CsCuTiSe$_3$ (space group P2$_1$/m, No. 11) | GGA-PBEsol | bulk modulus B 35 GPa
Co$_4$ZnGa$_3$ (space group R$\bar{3}$m, No. 166) | PET-OMat-S (machine-learned potential) | bulk modulus B 172 GPa
YSc2Ag3S6 (space group P31m) | r²SCAN | bulk modulus B 70 GPa
LiSrAs (space group Pnma) | r²SCAN | bulk modulus B 42 GPa
TiIrGe (space group P$\bar{6}$m2, No. 187) | GGA-PBEsol | bulk modulus B 212 GPa
La$_6$ZnIn$_5$ (space group Cmmm, No. 65) | PET-OMat-S (machine-learned potential) | bulk modulus B 45 GPa
MgRuAs (space group P$\bar{6}$2m, No. 189) | GGA-PBEsol | bulk modulus B 145 GPa
WS$_3$ (space group Pm$\bar{3}$m, No. 221) | r²SCAN | bulk modulus B 102 GPa
RuCo$_2$Cu$_2$Al$_5$ (space group Amm2, No. 38) | r²SCAN | bulk modulus B 159 GPa
cubic CeO$_2$ | GGA-PBEsol | bulk modulus B 193 GPa; vs measured: bulk modulus 220 GPa (powder, high-pressure synchrotron X-ray diffraction)
YCoRuGe2 (space group I-4m2) | GGA-PBEsol | bulk modulus B 147 GPa
ordered CoSi$_{1.5}$Ge$_{0.5}$ (space group Pn$\bar{3}$m, No. 224) | PET-OMat-S (machine-learned potential) | bulk modulus B 156 GPa